Simulation summary

Formula	Space group	Case	Functional	Remark	Result	measured
tetragonal MnRu3	P4/mmm	-	rSCAN	doubtful	density of states within about 0.2 eV of the Fermi level 1.228 states/eV per atom; mean Fermi velocity 4.528 10⁵ m/s	-
FeCoNi	P3m1	+2% uniaxial strain along [0001], other dimensions held	LDA	-	density of states within about 0.2 eV of the Fermi level 1.394 states/eV per atom; mean Fermi velocity 2.380 10⁵ m/s; spin polarisation near the Fermi level -43.01 %; largest spin moment on one atom 2.137 μB	-
orthorhombic VTaSi2	Cmmm	on the lattice of HfTaSi2	PBE	doubtful	density of states within about 0.2 eV of the Fermi level 0.734 states/eV per atom	-
body-centered cubic Nb	-	-	optB88-vdW	-	density of states within about 0.2 eV of the Fermi level 1.548 states/eV per atom; mean Fermi velocity 5.514 10⁵ m/s	-
diamond cubic Sn	-	-	PBE	-	density of states within about 0.2 eV of the Fermi level 0.086 states/eV per atom; shear modulus (Hill average) 20.27 GPa; Young's modulus (Hill average) 51.13 GPa; elastic constant C11 54.85 GPa; elastic constant C12 26.18 GPa; elastic constant C44 25.56 GPa	C11 = 69 GPa (cubic, single crystal), C12 = 29.3 GPa (inelastic neutron scattering), C44 = 36.2 GPa (gray tin, 300 K); Sn (I41/amd): Young's modulus = 50 GPa; Sn (tetragonal, I41/amd): shear modulus = 18.4 GPa
hexagonal LaB2	P6/mmm	+1.5% biaxial strain in the (11-20) plane	PBE	-	density of states within about 0.2 eV of the Fermi level 0.583 states/eV per atom; mean Fermi velocity 5.200 10⁵ m/s; mean in-plane stress, positive in tension 0.558 GPa	-
Ba2SbTaO6	P4/mmm	-	r²SCAN	-	density of states within about 0.2 eV of the Fermi level 0.109 states/eV per atom	-
trigonal CuGeSb2S5	P3m1	-0.5% biaxial strain in the (0001) plane	LDA (VWN)	-	density of states within about 0.2 eV of the Fermi level 0.454 states/eV per atom	-
hexagonal TaAs	P63mc	-	PBE	-	density of states within about 0.2 eV of the Fermi level 0.771 states/eV per atom; mean Fermi velocity 2.396 10⁵ m/s; energy relative to the I41md structure 771.4 meV/atom	-
cubic PtPdSi	F-43m	+3% biaxial strain in the (001) plane, other dimensions held	LDA	-	density of states within about 0.2 eV of the Fermi level 0.439 states/eV per atom; mean Fermi velocity 6.871 10⁵ m/s	-
orthorhombic FeCoPdNi	Pmmm	+3.6% shear strain between [001] and [100]	RPBE	-	density of states within about 0.2 eV of the Fermi level 0.672 states/eV per atom; spin polarisation near the Fermi level -58.74 %; largest spin moment on one atom 2.871 μB	-
ScY	P-6m2	on the lattice of DyY	LDA	-	density of states within about 0.2 eV of the Fermi level 2.116 states/eV per atom; mean Fermi velocity 2.285 10⁵ m/s	-
cubic ErScAuGa	F-43m	-	PBEsol	-	density of states within about 0.2 eV of the Fermi level 1.758 states/eV per atom; mean Fermi velocity 1.518 10⁵ m/s; spin polarisation near the Fermi level -67.14 %; largest spin moment on one atom 2.498 μB	-
cubic HfN	Fm-3m	on the lattice of InN	PW91	-	density of states within about 0.2 eV of the Fermi level 0.356 states/eV per atom; mean Fermi velocity 9.618 10⁵ m/s; shear modulus (Hill average) 108.1 GPa; Young's modulus (Hill average) 265.5 GPa; elastic constant C11 333.0 GPa; elastic constant C12 77.74 GPa	unstrained HfN (Fm-3m): C11 = 679 GPa (295 K, neutron scattering); unstrained HfN (NaCl type, Fm-3m): Young's modulus = 464 GPa; unstrained HfN (cubic, Fm-3m): shear modulus = 202 GPa; unstrained HfN (rock salt, Fm-3m): C12 = 119 GPa
hexagonal ZnCuSi	P-62m	on the lattice of ScCuSi	WC	-	density of states within about 0.2 eV of the Fermi level 0.414 states/eV per atom	-
hexagonal TaWTe4	P-6m2	-	LDA	-	density of states within about 0.2 eV of the Fermi level 0.565 states/eV per atom	-